Calculated properties

Calculations on orthorhombic TiNbO₄ (Cmmm, No. 65) with PW91 (remark: without LO-TO splitting) yield a highest zone-center phonon frequency of 648 cm⁻¹. With DFT (LDA), we obtain for CaCdF4 (P4/mmm) (+1.6% biaxial strain in the (100) plane) (remark: doubtful; without LO-TO splitting) a highest zone-center phonon frequency of 394 cm⁻¹. When unstrained MgSiN2 (wurtzite-derived orthorhombic, Pna21) is measured, the highest zone-centre phonon is 1026 cm⁻¹ (powder, Raman). Calculations on chalcopyrite MgSiN2 (I-42d) (+3% uniaxial strain along [110]) with DFT-PBEsol (remark: without LO-TO splitting) yield a highest zone-center phonon frequency of 860 cm⁻¹. Experiment gives unstrained GaAs (F-43m) a highest zone-centre phonon of 268.2 cm⁻¹ (far-infrared ellipsometry). With DFT (r2SCAN), we obtain for GaAs ((001) in-plane biaxial strain of +3%) (remark: without LO-TO splitting) a highest zone-center phonon frequency of 254 cm⁻¹. With DFT-PBE, we obtain for tetragonal Ba₂TiO₄ (I4/mmm, No. 139) (remark: without LO-TO splitting) a highest zone-center phonon frequency of 491 cm⁻¹. With PET-MAD-S 1.6 (machine-learned potential), we obtain for TlPbI3 (Pm-3m) (at 6 GPa) (remark: without LO-TO splitting) a highest zone-center phonon frequency of 164 cm⁻¹. Measurements on unstrained GaN (P63mc) find a highest zone-centre phonon of 692 cm⁻¹ (300 K, inelastic x-ray scattering). With DFT-PBEsol, we obtain for GaN ((0001) in-plane biaxial strain of +0.75%) (remark: without LO-TO splitting) a highest zone-center phonon frequency of 671 cm⁻¹. Calculations on trigonal Mo₂Se₃Te (P3m1, No. 156) ((0001) plane strained biaxially by +1%, remaining dimensions unchanged) with PBE+D3(BJ) (remark: without LO-TO splitting) yield a highest zone-center phonon frequency of 339 cm⁻¹. Calculations on MnFe2Ni (P3m1) with SevenNet-0 (machine-learned potential) (remark: without LO-TO splitting) yield a highest zone-center phonon frequency of 403 cm⁻¹. With PET-OMat-S (machine-learned potential), we obtain for tetragonal Zr₂Rh (I4/mcm, No. 140) ((001) plane strained biaxially by -2.25%, remaining dimensions unchanged) (remark: without LO-TO splitting) a highest zone-center phonon frequency of 222 cm⁻¹. With PET-OMat-S (machine-learned potential), we obtain for monoclinic ZrSnGe₃SiN₈ (Pm, No. 6) (remark: without LO-TO splitting) a highest zone-center phonon frequency of 887 cm⁻¹. In experiments on LiCl (Fm-3m), the highest zone-centre phonon is 201 cm⁻¹ (film, far-infrared transmission). With DFT-PBEsol, we obtain for rock-salt LiCl (Fm-3m, No. 225) ((110) in-plane biaxial strain of +3%) (remark: without LO-TO splitting) a highest zone-center phonon frequency of 197 cm⁻¹.